First-principles data

With HSE06, we obtain for IrWB4 (Pmma, orthorhombic) a calculated bandgap of 0.0 eV.
With HSE06, we obtain for BaSbO3 (Fm-3m, cubic) a calculated bandgap of 1.4 eV. In the lab, it shows a smallest direct gap of 2.54 eV (breathing-distorted cubic perovskite, powder, 300 K, diffuse reflectance spectroscopy).
With HSE06, we obtain for Be8GeSi2As2Se7 (Pmn2_1, orthorhombic) a calculated bandgap of 1.4 eV.
Calculations on MgPa2O6 (C2/c) with HSE06 yield a calculated bandgap of 4.7 eV.
Calculations on NaAuO2 (Cmcm) with HSE06 yield a calculated bandgap of 3.0 eV.
With HSE06, we obtain for AgCa2O3 (Aem2, orthorhombic) a calculated bandgap of 1.0 eV.
With r2SCAN, we obtain for La4Si2O7S3 (I4_1/amd, tetragonal) a calculated bandgap of 3.0 eV.
Calculations on PtPdSe2 (Pmmm, orthorhombic) with HSE06 yield a calculated bandgap of 0.1 eV.
With r2SCAN, we obtain for YCF (C2/m, monoclinic) a calculated bandgap of 0.0 eV.
Calculations on SnAlAuTe4 (I-4, tetragonal) with HSE06+D3 yield a calculated bandgap of 0.8 eV.
With HSEsol, we obtain for Au2LuTlBr6 (P1, triclinic) a calculated bandgap of 3.6 eV.
Calculations on Cu2O (Pn-3m, cubic) with HSE06 yield a calculated bandgap of 2.0 eV. When Cu2O (Pn-3m) is measured, the band gap is 2.17 eV (300 K, direct).
Calculations on Sn4CaTe5 (I4/mmm, tetragonal) with HSE06 yield a calculated bandgap of 0.5 eV.
With HSE06, we obtain for L-SbOF a calculated bandgap of 4.4 eV.
Calculations on Pd5Zn5Sb (P3m1) with r²SCAN+rVV10 yield a calculated bandgap of 0.0 eV.
Calculations on Au4Ba8AsP3 (Pm-3m, cubic) with HSE06 yield a calculated bandgap of 1.0 eV.